AlInN₃Sc (space group No. 156) (P3m1 order with 25% unlike pairs) was studied in PET-OMAD-S (machine-learned potential), where its volume per atom equals 10.7 Å³ per atom.

A free-standing 2D crystal of HfPt₃Se₈ (+1.6% biaxial strain in its plane) was studied in DFT-PBE, where its electron affinity equals 4.76 eV.

BaNbO₆PbSr (space group No. 47) was studied in optB88-vdW, where its electronic DOS in a window of about ±0.2 eV centered on the Fermi energy equals 0.061 states/eV per atom.

InO₄SrV (space group No. 107) was studied in DFT (r2SCAN), where its formation energy equals -2.34 eV per atom.

Within AM05, cuprostibite (Cu₂Sb) (-1% uniaxial strain along [110]) is found to have an electronic DOS in a window of about ±0.2 eV centered on the Fermi energy of 0.283 states/eV per atom, a strain energy of 0.527 meV atom⁻¹ and a σ_uniaxial (tensile > 0) of -0.994 GPa.

Al₅B₂P₇ (space group No. 44) (+1.5% biaxial strain in the (001) plane) was studied in GFN1-xTB (tight binding), where its strain energy equals 3.266 meV atom⁻¹ and its average in-plane normal stress (+ tensile, − compressive) equals 1.834 GPa.

Within DFT-PBEsol, Hf₃Pt (space group No. 194) (at 5 GPa) is found to have an a-axis lattice constant of 5.879 Å, a lattice constant c of 4.988 Å, a mass per unit volume of 16.25 g/cm^3 and a ⟨d_NN⟩ of 2.875 Å.

Within r2SCAN+rVV10, ordered In₀.₅Ga₀.₅O (space group No. 33) (remark: doubtful: it includes the strain energy of another functional's geometry) is found to have an energy difference ΔE with respect to the R3m phase of -34.81 meV atom⁻¹.

Within DFT-PBEsol, CdMn₄O₈Zn (space group No. 22) (-1.5% biaxial strain in the (001) plane) is found to have an a-axis lattice constant of 7.894 Å, a lattice parameter b of 8.046 Å, a lattice constant c of 9.808 Å, a mass per unit volume of 5.604 g/cm^3, a ⟨d_NN⟩ of 1.915 Å and a minimum distance from O to its nearest neighbors of 1.889 Å.

rhombohedral Ni₃Se₂ was studied in PET-OMAD-S (machine-learned potential), where its volume per atom equals 14.5 Å³ per atom. When it is measured, the volume is 15.21 Å³/atom (diffraction).

Within DFT-PBE, rutile NbO₂ (space group No. 136) is found to have a volume per atom of 12.0 Å³ per atom. As measured, NbO2 (I41/a) has a volume of 11.59 Å³/atom (diffraction).

GaB12C2 (space group R-3m) was studied in DFT-PBEsol, where its a-axis lattice constant equals 5.629 Å, its lattice constant c equals 12.78 Å, its mass per unit volume equals 3.174 g/cm^3 and its ⟨d_NN⟩ equals 1.685 Å.

Cd₃Nb (space group No. 221) was studied in DFT-PBEsol, where its electronic DOS in a window of about ±0.2 eV centered on the Fermi energy equals 0.406 states/eV per atom, its ⟨v_F⟩ equals 4.895 10⁵ m/s, its modulus of rigidity (Hill average) equals 56.42 GPa, its VRH Young's modulus equals 145.4 GPa, its elastic constant C11 equals 165.7 GPa and its elastic constant C12 equals 89.46 GPa.

Within GLLB-SC, α-AlNaO₂ (-2.4% biaxial strain in the (0001) plane) (remark: doubtful) is found to have a harmonic mean of the directional hole effective masses of 1.181 m_0.

Within PET-OMat-S+D3(BJ) (machine-learned potential), WMo3S8 (space group Pmm2) (-1.2% biaxial strain in the (010) plane) is found to have a volume per atom of 17.2 Å³ per atom.

Br₆Cs₂HfTi (space group No. 164) was studied in RPBE, where its net magnetic moment μ equals 0.20 μB/atom.

K₄Ni₂O₅Rb₂ (space group No. 136) was studied in DFT (r2SCAN), where its largest local spin magnetic moment μ_spin equals 1.370 Bohr magnetons.

ordered Hf₀.₅Ti₀.₅Si (space group No. 65) was studied in r2SCAN+rVV10 (remark: doubtful: it includes the strain energy of another functional's geometry), where its formation energy equals -0.48 eV per atom.

BGaN₂ (space group No. 189) was studied in HSE06@PBE, where its calculated direct gap E_g,dir equals 3.640 eV.

Ba₃O₇Ru₂ (space group No. 139) (-1% uniaxial strain along [001]) was studied in DFT-PBEsol, where its a-axis lattice constant equals 3.973 Å, its lattice constant c equals 21.11 Å, its mass per unit volume equals 7.238 g/cm^3, its ⟨d_NN⟩ equals 2.170 Å, its minimum distance from O to its nearest neighbors equals 1.986 Å and its longest O bond length in the first coordination shell equals 2.017 Å.

Within DFT (r2SCAN), AsNb₂O₁₀Ta (space group No. 6) (-3% uniaxial strain along [010]) is found to have a volume per atom of 13.1 Å³ per atom.

Within DFT-PBE, Pb5SSeTe3 (space group I4mm) (+0.8% uniaxial strain along [001]) is found to have a strain energy of 0.304 meV atom⁻¹ and a σ_uniaxial (tensile > 0) of 0.344 GPa.

ordered Si₀.₅Ge₀.₅ (space group No. 160) (-3% biaxial strain in the (11-20) plane) was studied in hybrid DFT (HSE06), where its calculated direct gap E_g,dir equals 1.152 eV.

Within SCAN, HgS₃Zn₂ (space group No. 156) (+1% biaxial strain in the (0001) plane) is found to have a calculated direct gap E_g,dir of 0.689 eV.

Within DFT-PBE, LiMg6InO8 (space group P4/mmm) (-0.75% biaxial strain in the (110) plane) is found to have an average electron effective mass of 0.39 m_0.

O₃PbZr (space group No. 38) (+0.75% uniaxial strain along [010]) was studied in HSE06@PBE, where its calculated electronic band gap equals 3.64 eV.

Rb2PbCdCl6 (space group P4/mmm) was studied in DFT-PBEsol, where its a-axis lattice constant equals 5.455 Å, its lattice constant c equals 10.65 Å, its mass per unit volume equals 3.684 g/cm^3, its ⟨d_NN⟩ equals 2.835 Å, its minimum distance from Cl to its nearest neighbors equals 2.493 Å and its longest Cl bond length in the first coordination shell equals 2.727 Å.

Within DFT-PBE, Cr₂Li₃Zn₃ (space group No. 99) is found to have a formation energy of 0.21 eV per atom.

Within DFT (LDA), In₃Sn (space group No. 65) (+1.5% biaxial strain in the (010) plane) is found to have an electronic DOS in a window of about ±0.2 eV centered on the Fermi energy of 0.453 states/eV per atom, a strain energy of 3.062 meV atom⁻¹ and an average in-plane normal stress (+ tensile, − compressive) of 1.208 GPa.

Within PET-MAD-S 1.6 (machine-learned potential), AlBrCuN (space group No. 24) (-1.6% biaxial strain in the (001) plane) is found to have a strain energy of 5.436 meV atom⁻¹ and an average in-plane normal stress (+ tensile, − compressive) of -3.422 GPa.

Within DFT (LDA), CdMg₂O₄Zn (space group No. 123) (-3% biaxial strain in the (001) plane) (remark: without LO-TO splitting) is found to have a highest optical phonon frequency at Γ of 669 cm^-1.

ordered Sn₀.₀₆₂₅Si₀.₄₃₇₅Ge₀.₅ (space group No. 6) was studied in PET-OMat-S (machine-learned potential), where its volume per atom equals 22.8 Å³ per atom.